orthorhombic Ba2Sr2ZnCd [Amm2] was studied in PET-MAD-S 1.6 (machine-learned potential), where its bulk modulus equals 16 GPa. cubic Au4Ca4Bi3Sb [P-43m] was studied in DFT (r2SCAN), where its energy of formation equals -0.84 eV/atom. tetragonal VCo3Al2 [P4/mmm] was studied in DFT (PBEsol), where its volume equals 11.4 Å³/atom. Within MS2, rhombohedral Ba2TiSnS6 [R-3] (remark: doubtful: it includes the strain energy of another functional's geometry) is found to have an energy of formation of -1.47 eV/atom. Within DFT (r2SCAN), tetragonal Ba2Sr2P2O [I4/mmm] (+2% equibiaxial strain in (001), other strain components zero) is found to have a computed band gap of 1.00 eV. Within DFT (PBEsol), cubic MnNi2 [Fd-3m] (remark: not the ground state) is found to have an elastic constant C44 of 107.5 GPa, a largest spin moment on one atom of 3.654 μB, a Poisson's ratio (Hill average) of 0.280, a longitudinal speed of sound in a polycrystal of 6.068 km/s, a transverse speed of sound in a polycrystal of 3.353 km/s and an elastic Debye temperature of 490.5 K. Measurements on SnO2 (P42/mnm) find a band gap of 3.6 eV (300 K, optical). Within DD-RSH-CAM, tetragonal SnO2 [I-4] is found to have a computed band gap of 6.60 eV. orthorhombic HfZrNi4B4 [Cmmm] was studied in HSE12s, where its computed band gap equals 0.00 eV.